zinc-blende MnSe (space group F-43m) / r2SCAN meta-GGA / computed band gap 2.2 eV [experiment: MnSe (F-43m): band gap 3.4 eV (film)]
BaSnI (space group R-3m, rhombohedral) / r2SCAN+rVV10 / energy of formation -1.3 eV per atom
PdSBrCl (space group P-1, triclinic) / r2SCAN+rVV10 / net moment 0.0 μB per atom
CsPdBr3 (space group C2/m, monoclinic) / r2SCAN+rVV10 / volume 37 Å³ per atom
Y2Os (space group I4/mmm) / DFT (PBEsol) / phonon-limited resistivity at 300 K along the best direction 8.96 μΩ cm / ratio of the highest to the lowest resistivity by direction 1.31 / resistivity at 300 K of a square wire 8 nm wide 25.9 μΩ cm
LiScO2 (space group Fd-3m, cubic) / r2SCAN meta-GGA / net moment 0.0 μB per atom
RbLaCd3Se5 (space group P3m1, trigonal) / r2SCAN+rVV10 / hole mass in the heaviest direction 7.69 mₑ / holes' distance to the next band at their edge 0.00 eV / electrons' least distance to the next band, among the states near their edge 0.72 eV / holes' least distance to the next band, among the states near their edge 0.00 eV / distance from the electrons' edge to the other spin's 0.00 eV / distance from the holes' edge to the other spin's 0.00 eV
Pb2BiO2 (space group P21/c) / HSE06 hybrid DFT / computed least direct gap 1.06 eV
KAsH2 (space group C2, monoclinic) / r2SCAN meta-GGA / energy of formation -0.3 eV per atom
Hf2PoO6 (space group P-31m) / r2SCAN meta-GGA / net moment 0.0 μB per atom
Cs2TlInF6 (space group Fm-3m) / HSE06 hybrid DFT (remark: without LO-TO splitting) / top optical phonon 491 cm⁻¹
PtGe2 (space group Pa-3, cubic) / r2SCAN meta-GGA / density 10.12 g/cm³ / cohesive energy 4.71 eV/atom / states at Fermi level 0.498 per eV per atom
CaSbBr (space group P4/nmm, tetragonal) / r2SCAN+rVV10, for the best-conducting or the mean polarisation (remark: above a zero of ε1 at 2.76 eV that is too damped to count) / energy of the lowest plasmon for the best-conducting or the mean polarisation 11.54 eV
Cs2Hg3PbBi4 (space group P4mm, tetragonal) / r2SCAN+rVV10 / net moment 0.0 μB per atom
BeAl2S4 (space group I-42m, tetragonal) / r2SCAN, fully quasi-harmonic / mean linear thermal expansion at 300 K in the full quasi-harmonic approximation by r2SCAN 5.8 10⁻⁶/K
Sc2Cr3Si4 (space group Pnma, orthorhombic), wavelength: 250, thickness: 10 / r2SCAN meta-GGA / yellowness b* 1 / chroma C* 1 / share of sunlight that a flat surface absorbs 49 % / transmittance of daylight through a film 10 nm thick 24 % / width of the hyperbolic range of photon energy 0.00 eV / contrast of the reflectance between polarisations at 250 nm 3 points